First-principles data

orthorhombic AgCNS in Pnnm / TM (remark: doubtful: it relaxed to a cell whose proportions differ from the given one's by over 8%) / cell volume per atom 18 A^3/atom [observed: volume = 20.16 Å³/atom (diffraction)]
orthorhombic AlGa2As3 in Cmc2_1, #36 / revTPSS / calculated VBM–CBM gap 1.2 eV
triclinic V4W in P-1, #2 / PET-OMat-S (machine-learned potential) / highest phonon frequency at q = 0 for the cell used in the calculation 248.8 cm^-1
tetragonal AlSc2N3 in I4/mmm, #139, -1% equibiaxial strain in (001) / DFT-HSE06 / calculated VBM–CBM gap 1.3 eV
stannite CdCu2SiTe4, +1% equibiaxial strain in (001) / DFT-HSE06 / lowest optical phonon frequency at Γ (imaginary shown as negative) 45.18 cm^-1
MgSc2CAs in P4/mmm, on the lattice of MgSc2CSb / DFT-PBEsol / ρ0 × λ (∥ c) 17.90 10⁻¹⁶ Ω m²
orthorhombic B6N5As in Pmm2, #25 / SevenNet-0 (machine-learned potential) / ΔHf -0.6 eV per atom
hexagonal CoTiSi in P-62m, #189 / HISS / D(E) averaged from about 0.2 eV below to about 0.2 eV above EF 0.341 states/eV per atom